When Al2Sn2Se3S (Fmm2) is calculated with OFR2, the average volume per atom is 25 A^3/atom.

When Li5Cl4F (R-3m) is calculated with GGA-PBEsol (remark: doubtful: the cell is unstable against strain in DFT), the elastic stiffness coefficient c11 is 50.95 GPa, the elastic stiffness coefficient c12 is 47.37 GPa, the elastic stiffness coefficient c13 is 19.91 GPa, the elastic stiffness coefficient c33 is 71.71 GPa and the elastic stiffness coefficient c44 is 21.11 GPa.

When NiAl4Sn (P4/mmm) is calculated with DFT-LDA (remark: without LO-TO splitting), the highest-frequency Γ mode without LO–TO splitting is 352 cm-1.

We ran r²SCAN on Ti2CoGa (F-43m) (remark: doubtful) and found that its density is 6.592 g/cm^3, its average nearest-neighbor distance is 2.638 angstrom, its lattice parameter a is 6.092 angstrom and its ⟨dNN⟩ (Ti site, 8-fold coordination) is 2.638 angstrom.

We ran r²SCAN on NaGeSb (P3m1) and found that its density is 4.337 g/cm^3, its average nearest-neighbor distance is 2.850 angstrom, its lattice parameter a is 4.040 angstrom, its unit-cell parameter c is 5.889 angstrom and its ⟨dNN⟩ (Na site, 6-fold coordination) is 3.254 angstrom.

As measured, ZnS (F-43m) at ambient pressure has a highest zone-centre phonon of 276.9 cm⁻¹ (inelastic neutron scattering at room temperature). We ran r²SCAN on 6H-ZnS (P63mc) (at 4.5 GPa) (remark: without LO-TO splitting) and found that its highest-frequency Γ mode without LO–TO splitting is 364 cm-1.

When TaRb2SCl5 (I4mm) is calculated with r²SCAN, the lowest optical phonon frequency at Γ (imaginary shown as negative) is 17.93 cm-1.

We ran GGA-PBEsol on Ti2V3C4 (C2/m) (at 8 GPa) (remark: without LO-TO splitting) and found that its highest-frequency Γ mode without LO–TO splitting is 774 cm-1.

When InSrSiH (P3m1) is calculated with MACE-MPA-0 (machine-learned potential), the elastic stiffness coefficient c44 is 35.75 GPa, the ν (Hill average) is 0.258, the longitudinal acoustic velocity (polycrystalline average) is 4.500 km/s, the shear sound speed (polycrystalline) is 2.571 km/s and the θD^el is 308.3 K.

We ran PET-OMat-S (machine-learned potential) on Au2Mo (Fd-3m) and found that its average volume per atom is 18 A^3/atom.

When Al2PtMo (P4/mmm) (biaxially strained by -2% in the (001) plane) is calculated with GGA-PBEsol, the average DOS within approximately ±0.2 eV of the Fermi level is 0.733 states/eV per atom, the average band velocity magnitude at EF is 3.148 10⁵ m/s, the E_strained − E_unstrained is 4.144 meV/atom and the mean in-plane stress σ∥ (positive = tensile) is -2.346 GPa.

When AlGa4In2Sb7 (Imm2) is calculated with GGA-PBEsol, the average volume per atom is 30 A^3/atom.

When Al3As2Sb (I-4m2) (under biaxial strain of +2.25% in the (110) plane, other dimensions fixed) is calculated with r²SCAN, the E_strained − E_unstrained is 11.59 meV/atom and the mean in-plane stress σ∥ (positive = tensile) is 3.161 GPa.

We ran r²SCAN on Pd2Nb (Immm) (at 4 GPa) and found that its first-shell Pd bond distance (max.) is 2.805 angstrom and its volumetric strain is -1.813 %.

When SrPbV2O8 (P-3) is calculated with r²SCAN, the ΔHf is -2.3 eV/atom.

As measured, AlF3 (R-3c) has a band gap of 11.0 eV (approximate value). When alpha-AlF3 (R-3c) is calculated with HSE, the theoretical electronic band gap is 10.3 eV.

We ran MS-B86bl on AlGa5N6 (Cmmm) (biaxially strained by -1% in the (001) plane) and found that its average volume per atom is 9 A^3/atom.

When YAgCa2 (P4mm) (using the Ca2MgY cell parameters) is calculated with TPSS, the average DOS within approximately ±0.2 eV of the Fermi level is 1.161 states/eV per atom and the average band velocity magnitude at EF is 2.470 10⁵ m/s.

As measured, AlCuTe2 (I-42d) has a = 5.96, c = 11.78 Å (experimental value quoted from Hahn et al.) and a density of 5.5 g/cm³ (chalcopyrite). We ran GGA-PBEsol on chalcopyrite AlCuTe2 and found that its lattice parameter a is 5.998 angstrom, its unit-cell parameter c is 11.95 angstrom, its density is 5.343 g/cm^3, its average nearest-neighbor distance is 2.573 angstrom, its shortest center-to-vertex distance in the Te coordination polyhedron is 2.551 angstrom and its first-shell Te bond distance (max.) is 2.638 angstrom.

We ran HSE on Ag2IrHf (P4/mmm) and found that its theoretical electronic band gap is 0.0 eV.

When CuCsSe (Cmcm) (+2.4% [100] uniaxial strain) is calculated with optPBE-vdW, the E_strained − E_unstrained is 0.963 meV/atom and the tension-positive uniaxial stress is 0.391 GPa.

When Sr2AuAs (R-3m) is calculated with GGA-PBEsol (remark: doubtful: the gap is so narrow that the bands may be inverted), the conduction-band effective mass is 0.19 m₀.

We ran HSE on Cu5AgTa2 (P4/mmm) and found that its average volume per atom is 14 A^3/atom.

When AlGaIn2As4 (Pm) is calculated with r²SCAN, the theoretical electronic band gap is 0.5 eV.